Simulation summary

tetragonal NpCuSbO [No. 129], +1.8% shear strain between [110] and [001]
functional: DFT-PBEsol
total magnetic moment per atom: 0.82 μB/atom

tetragonal UCu2Si2 [No. 129], +3% biaxial strain in the (100) plane
functional: DFT (r2SCAN)
total magnetic moment per atom: 0.50 μB/atom
experimental value: unstrained UCu2Si2 (I4/mmm): saturation moment per atom = 0.31 μB (single crystal, 4.2 K, magnetisation)

tetragonal Fe3CoNi12 [No. 123]
functional: hybrid DFT (HSE06)
total magnetic moment per atom: 1.38 μB/atom

rhombohedral Sr2ReRhO6 [No. 148]
functional: r2SCAN+SOC
total magnetic moment per atom: 0.18 μB/atom

tetragonal TiNiCo2 [No. 123], at 2.5 GPa
functional: PBEsol+SOC
total magnetic moment per atom: 0.40 μB/atom

tetragonal C4H12I2CuN20 [No. 104]
functional: r2SCAN+D3(BJ)
total magnetic moment per atom: 0.03 μB/atom

Ag2MnSeO6 [R3], spins parallel
functional: MVS
total magnetic moment per atom: 0.30 μB/atom

trigonal HgMn3Se3Te [No. 156], spins ferromagnetic
functional: DFT (LDA)
total magnetic moment per atom: 1.88 μB/atom

Rb2MoWCl12 [R-3m], +4.5% biaxial strain in the (0001) plane, other dimensions held
functional: hybrid DFT (HSE06)
total magnetic moment per atom: 0.00 μB/atom

cubic MnFe2Si [No. 225], -1.5% biaxial strain in the (001) plane
functional: DFT (LDA)
total magnetic moment per atom: 0.75 μB/atom
experimental value: unstrained MnFe2Si (Fm-3m): saturation moment per atom = 0.55 μB (polycrystal, 3 K, vibrating sample magnetometry)

orthorhombic GdY3Cu2O8 [No. 38], +2% uniaxial strain along [010]
functional: DFT-PBEsol
total magnetic moment per atom: 0.50 μB/atom

tetragonal CoCuAuNi2 [No. 99], +1.6% biaxial strain in the (001) plane
functional: hybrid DFT (HSE06)
total magnetic moment per atom: 0.78 μB/atom

hexagonal TiFePb [No. 194]
functional: DFT (r2SCAN)
remark: not the ground state; doubtful
total magnetic moment per atom: 0.56 μB/atom

monoclinic FeGe2SeTe2 [No. 12]
functional: hybrid DFT (HSE06)
remark: doubtful: the cell's symmetry or starting geometry may have kept it from a lower structure
total magnetic moment per atom: 0.00 μB/atom

cubic Co7Al [No. 225]
functional: SCAN
total magnetic moment per atom: 1.38 μB/atom

hexagonal UHg2 [No. 191]
functional: hybrid DFT (HSE06)
total magnetic moment per atom: 1.11 μB/atom

rhombohedral Ta2VFe3 [No. 166], +1.5% biaxial strain in the (0001) plane
functional: DFT-PBEsol
total magnetic moment per atom: 0.33 μB/atom

rhombohedral MgPbMn2Te4 [No. 160]
functional: HLE17
remark: not the ground state
total magnetic moment per atom: 1.25 μB/atom

monoclinic FeCoB2 [No. 11], P21/m order with 40% unlike pairs
functional: DFT-PBEsol
total magnetic moment per atom: 0.19 μB/atom

terbium gallium garnet (Tb3Ga5O12)
functional: PBEsol+SOC
total magnetic moment per atom: 0.89 μB/atom

rhombohedral TlFeCl6 [No. 148], spins parallel
functional: LDA+U
total magnetic moment per atom: 0.62 μB/atom

trigonal RbMgCrCl6 [No. 149], on the lattice of RbMgCrBr6
functional: DFT (LDA)
total magnetic moment per atom: 0.33 μB/atom

Ru2Ni3Ag3 [Pmm2]
functional: HSE12
total magnetic moment per atom: 0.88 μB/atom

tetragonal Ni5Mn2Sb [No. 139]
functional: DFT (r2SCAN)
total magnetic moment per atom: 0.00 μB/atom